First-principles data

We ran rev-vdW-DF2 on C6H4ClNO [P21] (+2% biaxial strain in the (100) plane) (remark: doubtful) and found that its direction-averaged hole mass mh (harmonic mean) is 3.344 m0.
When Fe2Co3Pt4 [C2/m, No. 12] is calculated with PBEsol, the net magnetization is 1.37 μ_B/atom.
When MgSc4Co5 [P4/mmm, No. 123] is calculated with r2SCAN, the crystal density is 5.663 g cm⁻³, the mean NN distance is 2.655 Å, the a is 3.090 Å, the unit cell dimension c is 15.32 Å and the mean Sc-site bond distance (CN = 8) is 2.674 Å.
When Pu4BiPb3 [Pm-3m, No. 221] is calculated with PBEsol+SOC (remark: not the ground state), the net magnetization is 2.36 μ_B/atom.
We ran LDA on Ti4O5 [I4/m, No. 87] (-1% biaxial strain parallel to (001)) and found that its density of states N(E) averaged over approximately EF ± 0.2 eV is 0.407 states/eV per atom.
When FeGa2Al6 [P-62m, No. 189] (collinear up-up-down state) is calculated with LDA (VWN), the density of states N(E) averaged over approximately EF ± 0.4 eV is 0.353 states/eV per atom, the spin polarization near the Fermi level is -0.12 % and the max. atomic spin moment ms is 0.378 μB.
When Mo2As2P [Imm2, No. 44] (Imm2 configuration, 10% heteroatomic pairs) is calculated with HISS, the density of states N(E) averaged over approximately EF ± 0.4 eV is 0.197 states/eV per atom.
When Cs3TlF6 [I4/mmm, No. 139] is calculated with PBEsol, the median photon energy hν for optical transitions is 12.30 eV.
When RbPb2F5 [I4/mmm, No. 139] is calculated with r2SCAN+rVV10, the cell volume per atom is 17.6 Å³ per atom.
When MgCdSi2As4 [I-4, No. 82] is calculated with PBEsol+D3, the lowest optical-branch frequency at the BZ center (negative for an imaginary mode) is 57.32 1/cm.
When Ti2Mo2C3 [R-3m, No. 166] is calculated with r2SCAN, the a is 3.069 Å, the unit cell dimension c is 29.52 Å, the crystal density is 6.697 g cm⁻³ and the mean NN distance is 2.116 Å.
When Co [Pm-3n] is calculated with PBEsol, the cell volume per atom is 10.7 Å³ per atom. In the lab, Co (Fm-3m) shows a volume of 11.13 Å³/atom (diffraction).
We ran HSE06 on wurtzite AlN [P63mc, No. 186] ([1-100], [11-20] shear strain component = +4.5%) (remark: doubtful: the result may have an error that comes from the set-up or the analysis) and found that its direction-averaged hole mass mh (harmonic mean) is 0.696 m0.
When TaTiVSnS8 [P2/m, No. 10] is calculated with r2SCAN+D3(BJ), the a is 6.061 Å, the lattice parameter b is 3.460 Å, the unit cell dimension c is 11.58 Å, the crystal density is 4.480 g cm⁻³, the mean NN distance is 2.445 Å and the conventional-cell β is 90.39 degrees.
When CoNiAgCu [Pmm2, No. 25] (+0.5% strain applied along the [001] axis) is calculated with LDA, the cell volume per atom is 11.9 Å³ per atom.
When CdSc4Sb4Se [R3m, No. 160] is calculated with LDA, the calculated band gap is 0.99 eV.
We ran SCAN on Ir7Sn [Fm-3m] (remark: doubtful) and found that its density of states N(E) averaged over approximately EF ± 0.2 eV is 0.688 states/eV per atom.
When MgHgPt3Si [R3m, No. 160] is calculated with r2SCAN, the cell volume per atom is 16.5 Å³ per atom.
We ran SevenNet-l3i5 (machine-learned potential) on CsKMoOF5 [Imm2, No. 44] (-2% biaxial strain parallel to (010)) and found that its energy relative to the unstrained structure is 0.577 meV atom⁻¹ and its avg. in-plane stress (+ = tension) is -0.227 GPa.
When Bi5SnS5 [C2/m, No. 12] is calculated with PBEsol, the cell volume per atom is 27.2 Å³ per atom.
We ran GW (G0W0@HSE06) on GeCO4 [I-4, No. 82] and found that its strong-absorption edge at α = 10 × 10⁴ cm⁻¹ is 9.425 eV, its R at 589 nm is 5.367 %, its refractive index at 589 nm is 1.603, its optical extinction coefficient at a wavelength of 589 nm is 0.000, its refractive index at 193 nm is 1.715 and its optical extinction coefficient at a wavelength of 193 nm is 0.000.
When CaCu3O4 [Cmmm] is calculated with WC, the density of states N(E) averaged over approximately EF ± 0.2 eV is 0.373 states/eV per atom and the max. atomic spin moment ms is 0.000 μB.
When Sn9Si7 [P3m1, No. 156] (under an applied pressure of 4 GPa) is calculated with r2SCAN, the density of states N(E) averaged over approximately EF ± 0.4 eV is 0.142 states/eV per atom.
When Nb6Cr5Ni [Immm] (-3.6% uniaxial strain along [001]) is calculated with r2SCAN, the cell volume per atom is 14.5 Å³ per atom.